Simulation summary

crystal; symmetry; system; theory; remark; result; measured
Cs3FH2; I4/mmm, no. 139; -; DFT-r2SCAN; -; "unit-cell edge length a 4.397 Å; cell parameter along the c axis 18.67 Å"; -
Ba4Ir2O9; P-3m1, no. 164; O-site S (SO) (5-fold site), 1 of 18 replaced; DFT-r2SCAN; -; "unit-cell edge length a 5.891 Å; cell parameter along the c axis 8.233 Å; mean separation between the doped site and its nearest neighbour (NN) 2.331 Å; volumetric strain based on volume per atom 2.718 %"; -
LiRb2S4V; Fddd, no. 70; -; DFT-HSE06; -; "unit-cell edge length a 5.841 Å; length of lattice vector b 13.41 Å; cell parameter along the c axis 23.51 Å; D_calc 2.576 g/cm³; nearest-neighbor distance averaged over all atoms 2.498 Å; minimum atomic pair distance r_min 2.136 Å"; a = 5.813, b = 13.083, c = 23.164 Å (diffraction, on the paper's own axes)
BiFS; -; sheet; DFT-HSE06; -; "unit-cell edge length a 3.913 Å; geometric thickness (center to center of the outermost atoms) 2.497 Å"; -
AgBaGaGe2; I-4m2, no. 119; Ga-site Zn (ZnGa), 1 of 5 replaced; DFT-r2SCAN; -; "unit-cell edge length a 4.618 Å; cell parameter along the c axis 10.65 Å; avg. dopant–NN distance (4 neighbors) 2.673 Å; volumetric strain based on volume per atom -0.726 %"; -
V3Mo2Pd; P4/mmm; Ti substituting for V (next to 4 Mo, 4 Pd and 6 V), 1 in 12; DFT-r2SCAN; -; "unit-cell edge length a 3.084 Å; cell parameter along the c axis 9.109 Å; avg. dopant–NN distance (14 neighbors) 2.863 Å; volumetric strain based on volume per atom 0.726 %"; -
Pd3Pt3CoAl2; Cm; -; DFT-r2SCAN; doubtful: the run may have ended in a false, metastable or unconverged electronic or spin state; "unit-cell edge length a 10.65 Å; length of lattice vector b 4.027 Å; cell parameter along the c axis 8.027 Å; ∠(a, c) of the conventional cell 131.5 degrees"; -
Ni7Si; Fm-3m, no. 225; Si-site In (InSi), 1 of 4 replaced; DFT-PBEsol; -; "unit-cell edge length a 6.983 Å; avg. dopant–NN distance (12 neighbors) 2.564 Å; volumetric strain based on volume per atom 2.592 %"; -
Rb2NaIrCl6; I4/m; -; DFT-PBEsol; -; "unit-cell edge length a 7.065 Å; cell parameter along the c axis 10.25 Å"; -
Al5InSb6; Pm, no. 6; Al-site Ti (TiAl) (site 3 of 5), 1 of 10 replaced; DFT-r2SCAN; -; "unit-cell edge length a 7.655 Å; length of lattice vector b 4.436 Å; cell parameter along the c axis 10.81 Å; avg. dopant–NN distance (4 neighbors) 2.737 Å; volumetric strain based on volume per atom 0.879 %"; -
chalcopyrite AlCuSe2; -; Al-site Ir (IrAl), 1 of 10 replaced; DFT-r2SCAN; -; "unit-cell edge length a 5.591 Å; cell parameter along the c axis 11.05 Å; avg. dopant–NN distance (4 neighbors) 2.433 Å; volumetric strain based on volume per atom -0.036 %"; -
Br2Hg5O4; Ibam, no. 72; -; DFT-PBEsol; -; "unit-cell edge length a 6.164 Å; length of lattice vector b 11.89 Å; cell parameter along the c axis 11.69 Å"; a = 6.185, b = 11.888, c = 11.746 Å (diffraction, on the paper's own axes)
S3Se5Ta2W2; Pm, no. 6; -; r²SCAN+D3(BJ); -; "unit-cell edge length a 5.758 Å; length of lattice vector b 3.324 Å; cell parameter along the c axis 12.81 Å"; -
Hf5Se9Te; P3m1, no. 156; Se-site Sb (SbSe) (site 1 of 9), 1 of 27 replaced; r²SCAN+D3(BJ); -; "unit-cell edge length a 3.770 Å; cell parameter along the c axis 31.43 Å; avg. dopant–NN distance (3 neighbors) 2.884 Å; volumetric strain based on volume per atom 0.163 %"; -
Ge6SiSn; I-4, no. 82; Ge-site Pb (PbGe) (site 2 of 3), 1 of 24 replaced; DFT-r2SCAN; -; "unit-cell edge length a 5.801 Å; cell parameter along the c axis 11.54 Å; avg. dopant–NN distance (4 neighbors) 2.674 Å; volumetric strain based on volume per atom 2.044 %"; -
BiIn2Mg; P4/mmm, no. 123; -; DFT-r2SCAN; -; "unit-cell edge length a 4.407 Å; cell parameter along the c axis 5.498 Å"; -